DFT results

| Compound | Space group | Method | Remark | Result | experimental value |
|---|---|---|---|---|---|
| Be4IrGa | F-43m | DFT (PBEsol) | - | incompressibility 190 GPa | - |
| CsInS2 | I4/mcm | optB88-vdW | - | conduction-band effective mass 0.31 m0 | - |
| NaGaO2 | I-42d | r2SCAN+D3(BJ) | without LO-TO splitting | maximum zone-center phonon frequency (no LO-TO splitting) 742 cm⁻¹ | - |
| Co2N | Pnnm | DFT-LDA | - | V/N 9 Å³/atom | volume 9.52 Å³/atom (diffraction) |